rhombohedral bismuth(III) telluride (R-3m), 2D slab, 1-layer slab
functional: HSE06@PBE
computed smallest direct gap: 1.844 eV
observed: bulk Bi2Te3 (R-3m): smallest direct gap = 0.18 eV

tetragonal ordered Ge<sub>0.5</sub>Si<sub>0.5</sub>O<sub>2</sub> (P-42<sub>1</sub>m)
functional: HSE06@PBE
computed smallest direct gap: 4.817 eV

monoclinic ordered In<sub>0.6</sub>Al<sub>0.2</sub>Ga<sub>0.2</sub>As (Cm)
functional: PBE0@PBE
computed smallest direct gap: 1.447 eV

rhombohedral ordered CdS<sub>0.5</sub>Se<sub>0.5</sub> (R3m), (11-20)-oriented surface, 8.4 Å thick film
functional: HSE06@PBE
computed smallest direct gap: 2.372 eV

trigonal tellurium (P3<sub>1</sub>21), (0001)-oriented surface, 6.0 Å thick film
functional: HSE
computed smallest direct gap: 1.422 eV
observed: bulk Te (P3121): band gap = 0.33 eV

orthorhombic Ga<sub>3</sub>PAsSb (Imm2)
functional: GGA-PBE
remark: doubtful: the gap is so narrow that the bands may be crossed or inverted
computed smallest direct gap: 0.063 eV

rhombohedral GeBiSbSe<sub>4</sub> (R3m)
functional: rev-vdW-DF2
computed smallest direct gap: 0.429 eV

monoclinic ordered Hf<sub>0.5</sub>Zr<sub>0.5</sub>Se<sub>2</sub> (P2<sub>1</sub>/m)
functional: DFT-LDA
remark: doubtful: the gap is so narrow that the bands may be crossed or inverted
computed smallest direct gap: 0.248 eV

orthorhombic SnGe<sub>4</sub>Si (Imm2), (010)-oriented surface, hydrogen-terminated film, 6.2 Å thick
functional: AM05
computed smallest direct gap: 1.002 eV

zincblende gallium(III) arsenide
functional: revTPSS
computed smallest direct gap: 0.558 eV
observed: band gap = 1.43 eV (sphalerite, at Γ)

BaTlSiH (P3m1)
functional: HSE06@PBE
remark: doubtful: the step to a band edge, which was taken from another method's bands, may not hold here
computed smallest direct gap: 0.479 eV

trigonal ordered Mg<sub>0.5</sub>Cd<sub>0.25</sub>Zn<sub>0.25</sub>O (P3m1), (11-20)-oriented surface, 5.0 Å thick film
functional: HSE
computed smallest direct gap: 3.287 eV

tetragonal ordered In<sub>0.5</sub>Al<sub>0.5</sub>Sb (I-42d), (110)-oriented surface, 9.0 Å thick film
functional: GGA-PBEsol
computed smallest direct gap: 1.151 eV

monoclinic ordered ZrS<sub>0.5</sub>Se<sub>1.5</sub> (Cm), 2D slab, 3L
functional: revTPSS
computed smallest direct gap: 0.584 eV

monoclinic ordered Hf<sub>0.5</sub>Zr<sub>0.25</sub>Ti<sub>0.25</sub>S<sub>2</sub> (P2/m), 2D slab, 3L
functional: r2SCAN+D3(BJ)
computed smallest direct gap: 0.907 eV

ZnHfO3 (R3c)
functional: HSE06@PBE
computed smallest direct gap: 5.440 eV

sodium telluride, film, in (110) orientation,, ca. 8 Å thick
functional: HSE06@PBE
computed smallest direct gap: 2.730 eV

orthorhombic mercuric sulfate (Pmn2<sub>1</sub>)
functional: DFT-LDA
computed smallest direct gap: 1.930 eV

cesium monoxide, film, in (11-20) orientation,, about 8 Å thick, with potassium in place of the outermost cesium
functional: HSE06@PBE
computed smallest direct gap: 1.735 eV

monoclinic AlGaInN<sub>3</sub> (P2<sub>1</sub>)
functional: HSE06@PBE
computed smallest direct gap: 3.046 eV

monoclinic AlGa<sub>2</sub>In<sub>3</sub>P<sub>6</sub> (C2), (100)-oriented surface, 6.0 Å thick film
functional: HSE06@PBE
computed smallest direct gap: 1.266 eV

2H-Si<sub>0.5</sub>Ge<sub>0.5</sub>, (11-20)-oriented surface, hydrogen-terminated film, 5.8 Å thick
functional: DFT-LDA
computed smallest direct gap: 2.552 eV

SrBr2 (Pnma), (100) surface, 17.3 Å film
functional: HSE06@PBE
computed smallest direct gap: 5.528 eV

tetragonal ordered GaP<sub>0.8</sub>Sb<sub>0.2</sub> (I-4m2)
functional: DFT-LDA
computed smallest direct gap: 0.715 eV

theta-aluminium oxide, (100)-oriented surface, 22.9 Å thick film
functional: WC
computed smallest direct gap: 4.465 eV
observed: bulk Al2O3 (R-3c): band gap = 8.8 eV

BAs (Fmm2), sheet, 2 layers
functional: rVV10
remark: doubtful: the cell's symmetry or starting geometry may have kept it from a lower structure
computed smallest direct gap: 0.622 eV
observed: bulk BAs (F-43m): smallest direct gap = 4.12 eV (298 K, ellipsometry)

Hf3TiSSe7 (Cm), sheet, 2 layers
functional: PBE+D3(BJ)
computed smallest direct gap: 0.307 eV

trigonal ordered CdSe<sub>0.5</sub>Te<sub>0.5</sub> (P3m1)
functional: DFT-LDA
computed smallest direct gap: 0.191 eV

R-niobia, (100)-oriented surface, 6.5 Å thick film
functional: HSE06@PBE
computed smallest direct gap: 4.870 eV
observed: bulk Nb2O5 (orthorhombic, Pbam): band gap = 3.5 eV

orthorhombic SnGeSi<sub>4</sub> (Imm2), (010)-oriented surface, hydrogen-terminated film, 4.0 Å thick
functional: HSE
computed smallest direct gap: 2.312 eV

monoclinic ordered GaSe<sub>0.875</sub>S<sub>0.125</sub> (Cm), 2D slab, 2L
functional: HSE06@PBE
computed smallest direct gap: 2.284 eV

cuprite dicopper oxide, (111)-oriented surface, 9.8 Å thick film
functional: HSE03
computed smallest direct gap: 1.650 eV
observed: bulk Cu2O (Pn-3m): band gap = 2.2 eV (direct)